{"compound": "Rb₅AgO₂Te", "space_group": "P4/mmm, no. 123", "method": "hybrid DFT (HSE06)", "formation enthalpy [eV atom⁻¹]": -1.0}
{"compound": "ZrVW", "space_group": "P4/nmm, no. 129", "method": "MACE-MPA-0 (machine-learned potential)", "remark": "without LO-TO splitting", "highest Γ-point phonon frequency [cm-1]": 251}
{"compound": "stishovite (SiO2)", "space_group": "P42/mnm", "system": "-3% uniaxial strain along [100], other dimensions held", "method": "SCAN", "energy relative to the unstrained structure [meV atom⁻¹]": 11.03, "stress along the uniaxial loading direction (positive for tension) [GPa]": -14.92}
{"compound": "CV2", "space_group": "P-3m1", "method": "HSEsol", "average volume per atom [Å3/atom]": 10, "measured": "CV2 (Pbcn): volume = 10.99 Å³/atom (diffraction)"}
{"compound": "CrWF₆", "space_group": "R3̄, no. 148", "method": "DFT (r2SCAN)", "largest on-site spin moment [μB]": 2.646}
{"compound": "Cu₃VS₃Te", "space_group": "R3m, no. 160", "method": "DFT-PBEsol", "elastic stiffness constant C13 [GPa]": 33.94, "elastic stiffness constant C33 [GPa]": 78.72, "elastic stiffness constant C44 [GPa]": 33.89, "Poisson's ratio (Hill)": 0.255, "polycrystalline P-wave velocity [km/s]": 4.194, "shear sound speed (polycrystalline) [km/s]": 2.407}
{"compound": "ZnAt2", "space_group": "P-3m1", "method": "PET-MAD-S 1.6+D3(BJ) (machine-learned potential)", "remark": "without LO-TO splitting", "highest Γ-point phonon frequency [cm-1]": 146}
{"compound": "InN", "space_group": "F4̄3m, no. 216", "method": "optPBE-vdW", "average volume per atom [Å3/atom]": 16, "measured": "InN (P63mc): volume = 15.39 Å³/atom (diffraction)"}
{"compound": "Li₂SiF₆", "space_group": "P3̄1m, no. 162", "method": "PET-MAD-S 1.6 (machine-learned potential)", "lowest zone-center optical phonon frequency (negative if imaginary) [cm-1]": 153.3}
{"compound": "Rb₂TiCl₄Br₂", "space_group": "I4/m, no. 87", "system": "in the unit cell of Rb₂ZrCl₄Br₂", "method": "DD-RSH-CAM", "calculated E_g^dir [eV]": 5.525}
{"compound": "ZrRh₂Cu", "space_group": "Fm3̄m, no. 225", "method": "DFT (r2SCAN)", "ρ_calc [g/cc]": 9.966, "mean NN distance [angstrom]": 2.692, "a-axis length [angstrom]": 6.217, "mean bond length between the Zr site and its 8 nearest neighbours [angstrom]": 2.692}
{"compound": "RbGeP", "space_group": "R3m", "method": "PET-OMAD-S (machine-learned potential)", "average volume per atom [Å3/atom]": 26}
{"compound": "VTa2", "space_group": "P-3m1", "method": "DFT (r2SCAN)", "average volume per atom [Å3/atom]": 17}
{"compound": "WAl", "space_group": "P4/mmm", "method": "DFT (LDA)", "remark": "without LO-TO splitting", "highest Γ-point phonon frequency [cm-1]": 337}
{"compound": "Cs₃Ag₂Br", "space_group": "P4/mmm, no. 123", "method": "DFT-PBEsol", "remark": "without LO-TO splitting", "highest Γ-point phonon frequency [cm-1]": 82}
{"compound": "β-Bi₂Ti₄O₁₁", "system": "ε_[010] = -0.5%, uniaxial", "method": "PET-OMAD-S (machine-learned potential)", "average volume per atom [Å3/atom]": 12, "measured": "unstrained Bi2Ti4O11 (C2/m): volume = 12.24 Å³/atom (diffraction)"}